## CaCu5-type LaCo5 (P6/mmm)
GGA-PBEsol results
density of states within about 0.2 eV of the Fermi level: 1.548 states/eV per atom
spin polarisation near the Fermi level: -80.63 %
largest spin moment on one atom: 1.534 μB
observed: ordered moment 1.6 μB (for Co, 293 K, time-of-flight neutron powder diffraction)

## CaZn2 (P6/mmm), -2% biaxial strain in the (0001) plane
r²SCAN results
density of states within about 0.2 eV of the Fermi level: 0.622 states/eV per atom
mean Fermi velocity: 6.901 10⁵ m/s
mean in-plane stress, positive in tension: -1.520 GPa

## hcp Al
GGA-PBE results
density of states within about 0.2 eV of the Fermi level: 0.413 states/eV per atom
mean Fermi velocity: 15.15 10⁵ m/s

## Al2 Co1 Rh1 (P4/mmm)
GGA-PBE results
density of states within about 0.2 eV of the Fermi level: 0.380 states/eV per atom
mean Fermi velocity: 3.732 10⁵ m/s

## TiPt2NiSi4 (Pm)
GGA-PBE results
density of states within about 0.2 eV of the Fermi level: 0.566 states/eV per atom

## SrZnVO4 (I4mm)
GGA-PBE results
density of states within about 0.2 eV of the Fermi level: 0.501 states/eV per atom
spin polarisation near the Fermi level: 77.26 %
largest spin moment on one atom: 0.510 μB

## C1 Ge1 Si6 (Cm)
r²SCAN results
density of states within about 0.2 eV of the Fermi level: 0.071 states/eV per atom

## AuCu3-type ScIn3, biaxially strained by -2% in the (001) plane
GGA-PBEsol results
density of states within about 0.2 eV of the Fermi level: 0.488 states/eV per atom
mean Fermi velocity: 5.808 10⁵ m/s
energy relative to the unstrained cell: 7.904 meV/atom
mean in-plane stress, positive in tension: -2.538 GPa

## MnPdNi6 (P4/mmm)
GGA-PBEsol results
density of states within about 0.2 eV of the Fermi level: 1.480 states/eV per atom
spin polarisation near the Fermi level: -31.33 %
largest spin moment on one atom: 3.046 μB

## Re2 Zn1 (I4/mmm)
GGA-PBEsol results
density of states within about 0.2 eV of the Fermi level: 0.377 states/eV per atom
mean Fermi velocity: 5.211 10⁵ m/s

## As2 Ga1 P1 Sb2 (Immm), pressure: 2 GPa
GGA-PBE results
density of states within about 0.2 eV of the Fermi level: 0.380 states/eV per atom

## Co1 Cu1 Ge2 (Pmn2_1), biaxially strained by -0.5% in the (100) plane
GGA-PBE results
density of states within about 0.2 eV of the Fermi level: 0.394 states/eV per atom